Task: estimate the MACE-MPA-0 (machine-learned potential) result for NiPd2Fe [P4/mmm] (+2% biaxial strain in the (001) plane).
Answer: ΔE vs. the undeformed cell 6.059 meV atom⁻¹ and mean biaxial stress (tension positive) 3.484 GPa

Task: estimate the DFT-HSE06 result for MgIn7La4Pt2Li2 [#1].
Answer: electronic density of states near the Fermi level (within about 0.4 eV) 0.513 states/eV per atom

Q: What does DFT-HSE06 give for Cs3NbO8 [#121]?
A: The B0 is 26 GPa.

Task: estimate the DFT-r2SCAN result for LuAlTa2O8 [P2].
Answer: median energy of optical transitions 9.149 eV

Q: What does PET-OMat-S (machine-learned potential) give for Hf3Mn4Al [#166] (remark: without LO-TO splitting)?
A: The maximum zone-center phonon frequency (no LO-TO splitting) is 287 1/cm.

Task: estimate the HSEsol result for Ca2Ga2O5 [#46] (-1.2% uniaxial strain along [010]).
Answer: onset energy of strong light absorption (abs. coeff. 10/μm) 5.490 eV, reflectance at 589 nm 8.953 %, index of refraction at 589 nm 1.854, k (589 nm) 0.000, index of refraction at 193 nm 2.149 and k (193 nm) 0.261

Q: What does DFT-r2SCAN give for Co5Ni3Pt2 [#38]?
A: The net magnetic moment μ is 1.24 μ_B/atom.

Task: estimate the DFT-PBEsol result for Ti3CrN4 [#166].
Answer: electronic density of states near the Fermi level (within about 0.2 eV) 0.378 states/eV per atom, spin polarization P close to the Fermi level -12.57 % and largest on-site spin moment 2.113 Bohr magnetons

Task: estimate the DFT-r2SCAN result for KUF6 [#148].
Answer: ΔEf -3.74 eV/atom
When KUF6 (C2/m) is measured, the formation enthalpy is -2715 kJ/mol (298.15 K, solution calorimetry).

Q: What does PET-OMAD-S (machine-learned potential) give for ZrPdGe [#187] (remark: without LO-TO splitting)?
A: The maximum zone-center phonon frequency (no LO-TO splitting) is 246 1/cm.

Q: What does r²SCAN+rVV10 give for TiMo2TaSe8 [P-6m2] (on the lattice of TiMo2TaS8)?
A: The mean nearest-neighbor separation is 2.512 angstrom and the ⟨d⟩ from the Se site to its 3 NNs is 2.512 angstrom.

Q: What does PET-OMat-S (machine-learned potential) give for RhCuAl3 [#107]?
A: The cell volume per atom is 14.1 A^3/atom.

Q: What does DFT-r2SCAN give for NbW4CrN6 [#187] (no spin) (remark: doubtful: the cells may be in different spin or electronic states, so their differences needn't come from the stated change)?
A: The energy relative to the FM-initialized state is 431.9 meV per Cr atom.

Q: What does DFT-r2SCAN give for TiMn4In [F-43m] (remark: doubtful)?
A: The net magnetic moment μ is 2.15 μ_B/atom.

Task: estimate the HSE06+D3 result for C3H12TlN [#160] (at 3 GPa).
Answer: cell volume per atom 8.6 A^3/atom

Task: estimate the DFT-HSE06 result for NaBaCdAs [P4/nmm] (on the lattice of NaBaCdSb) (remark: doubtful).
Answer: electronic density of states near the Fermi level (within about 0.2 eV) 0.496 states/eV per atom